Calculated properties

| compound | space group | system | theory | remark | result | experiment |
|---|---|---|---|---|---|---|
| MgZn3O4 | Pmm2 | -1% biaxial strain in the (001) plane | HSE06@PBE | - | calculated E_g (direct) 3.004 eV | MgZn3O4 (alloy, P63mc): band gap = 3.83 eV (film, optical absorption) |
| tin monosulfide | No. 186 | - | LDA | without LO-TO splitting | highest phonon wavenumber at q = 0 (without LO–TO splitting) 271 cm-1 | - |
| Cu2SiP2Cl2 | No. 42 | - | PBE | - | calculated E_g (direct) 0.891 eV | - |
| PbCuH4 | P4/mmm | on the lattice of PbCdH4 | AM05 | - | calculated E_gap 0.00 eV | - |
| strontium iodide | No. 225 | - | PW91 | - | bulk elastic modulus 24 GPa | - |
| Hf2Ti2AlN3 | P63/mmc | +1% biaxial strain in the (0001) plane | PBE | - | calculated E_gap 0.00 eV | - |
| InAlSb2 | No. 160 | (0001)-plane biaxial strain: +1.5%, cell clamped out of plane | PBEsol | doubtful: the gap is so narrow that the bands may be inverted | conduction-band effective mass 0.02 m_e | - |
| GaMgInO4 | No. 160 | - | PBEsol | - | minimum optical phonon frequency ω_min at the Γ point (imaginary modes negative) 98.83 cm-1 | - |